First-principles data

Crystal	Space group	Case	Method	Remark	Result	lab value
triclinic C22H18O2	P-1	0.5 GPa	r²SCAN+D3(BJ)	-	wavenumber of the lowest-lying optical phonon at the Brillouin zone centre (negative if imaginary) 43.57 cm-1	-
tetragonal Ag2Rh4Sc2B	I4/mmm	-	DFT-r2SCAN	-	calculated band gap Eg 0.00 eV	-
monoclinic B2Al6N4Sb3As	Cm	-	DFT-PBEsol	-	average nearest-neighbor distance at the 2-coordinate B site 2.242 Å	-
orthorhombic Mg4CaBaSb4	Cmmm	same cell size and shape as BaCaMg4Bi4	DFT-r2SCAN	-	calculated band gap Eg 0.71 eV	-
tetragonal Co4Pd4Si3Ge	I4mm	-	optB88-vdW	-	DOS near EF (about ±0.4 eV) 0.921 states/eV per atom	-
Co2PtSiGe	Amm2	-	DFT-r2SCAN	-	DOS near EF (about ±0.4 eV) 0.460 states/eV per atom; largest local magnetic moment (spin contribution) 1.444 μ_B	-
CdHgSSe	P3m1	-1.6% biaxial strain in the (0001) plane	Stillinger-Weber (force field)	-	cell volume per atom 25.9 Å³ per atom	-
AlBiTe	Cmc21	-	DFT-PBEsol	-	E_form -0.07 eV/atom	-
rhombohedral Mn7S2Te5	R3m	-	DFT-PBEsol	-	magnetic moment per atom 2.35 Bohr magnetons per atom	-
Ag2CdGeS3Te	Cm	-	MACE-MPA-0 (machine-learned potential)	without LO-TO splitting	maximum zone-center phonon frequency (no LO-TO splitting) 313 cm-1	-
cubic SnRhTiLi	F-43m	-	M06-SX	-	me* 7.28 m₀	-
tetragonal NiCaO	P42/mmc	-	DFT-PBEsol	-	wavenumber of the lowest-lying optical phonon at the Brillouin zone centre (negative if imaginary) -107.9 cm-1	-
tetragonal MnCaBaO4	I4mm	same cell size and shape as BaSrMnO4	PBEsol+U	-	largest local magnetic moment (spin contribution) 3.036 μ_B	-
Ag2HgSnSe3Te	Cm	-	MACE-MPA-0+D3(BJ) (machine-learned potential)	-	cell volume per atom 29.1 Å³ per atom	-
rhombohedral ZnPbIn2Cl6	R-3	-	DFT-r2SCAN	-	density ρ 4.202 g/cc; ⟨dNN⟩ 2.644 Å; lattice parameter along the a axis 7.585 Å; unit-cell edge length c 17.01 Å; average nearest-neighbor distance at the 6-coordinate Zn site 2.463 Å	-
orthorhombic Al3B4N5As2	Imm2	-	PET-OMAD-S (machine-learned potential)	-	E_form -0.60 eV/atom	-
tetragonal yttrium sulfofluoride	-	-	DFT-PBEsol	-	cell volume per atom 15.7 Å³ per atom	YSF (P63/mmc): volume = 19.75 Å³/atom (diffraction)
tetragonal Ni4PdIrGe4Si2	I4mm	+0.8% isotropic strain within the (100) plane	DFT-r2SCAN	-	cell volume per atom 13.9 Å³ per atom	-
CaRuNi3O8	R-3m	on the lattice of BaRuNi3O8	SOGGA11	-	magnetic moment per atom 0.31 Bohr magnetons per atom	-
tetragonal AuFeHfSi2	I-4m2	-	DFT (LDA)	-	E_form -0.42 eV/atom	-
NbWAu8	P4/m	-	DFT-r2SCAN	-	E_form 0.21 eV/atom	-
YCuSTe	P21/c	+2.25% shear strain between [010] and [100]	DFT-HSE06	-	⟨dNN⟩ 2.491 Å; shortest Cu nearest-neighbour distance 2.294 Å; longest Cu–neighbour distance in the first coordination sphere 2.679 Å	-
rhombohedral ZrTaSn2O6	R3m	-	DFT-HSE06	-	calculated band gap Eg 0.00 eV	-
tetragonal Sn3Au4La	P4/mmm	-	DFT-PBEsol	-	wavenumber of the lowest-lying optical phonon at the Brillouin zone centre (negative if imaginary) -44.89 cm-1	-